Computed values

Crystal, Space group, lab value, Theory, Average volume per atom [A^3/atom]
(NO2)NO2Cl2F4, P1, -, r2SCAN+D4, 16.0
Th3Tc3Ga8, "Immm, No. 71", -, DFT-r2SCAN, 18.9
CaSbS2Br, "Pnma, No. 62", -, DFT-r2SCAN, 25.9
TlGa(SO4)2, P-3, -, DFT-r2SCAN, 13.8
BaPd2Ge, "P63/mmc, No. 194", -, DFT-r2SCAN, 23.5
Lu2O2ICl, P4mm, -, rev-vdW-DF2, 20.1
Lu2PClF, P-3m1, -, r2SCAN+rVV10, 19.5
RbMoO3F, P2/m, -, DFT (LDA), 16.0
LaRePdH9, "P-6m2, No. 187", -, DFT-PBEsol, 7.8
TlAs4O6(N3), "P6/mmm, No. 191", -, r2SCAN+rVV10, 16.1
α-titanium nitride iodide, -, volume 20.68 Å³/atom (diffraction), r2SCAN+rVV10, 20.8
LiSrBiTe, P4/nmm, -, r2SCAN+rVV10, 29.4
BaOs2As2, I4/mmm, -, DFT-PBEsol, 20.9
NaThTeF3, "P3m1, No. 156", -, DFT-r2SCAN, 18.8
Tc2Al2Ge, "P-3m1, No. 164", -, DFT-r2SCAN, 16.2
CaAc2ThAs4, "P4/mmm, No. 123", -, DFT-r2SCAN, 30.4
silica, "R-3, No. 148", SiO2 (P3221): volume 12.56 Å³/atom (diffraction), DFT-r2SCAN, 17.9
CsNaPdP2, Cmcm, -, r2SCAN+rVV10, 24.8
MnIrAl2, P4/mmm, -, DFT-r2SCAN, 13.6
YRuSbO, "P4/nmm, No. 129", -, DFT-r2SCAN, 18.3
Na4H2O, "R-3m, No. 166", -, rev-vdW-DF2, 15.6
elpasolite Cs2LiLaCl6, Fm-3m, -, r2SCAN+rVV10, 29.9
YNiP, "I41md, No. 109", -, DFT-r2SCAN, 16.8
Zr2SeS2, "C2/m, No. 12", -, DFT-r2SCAN, 21.5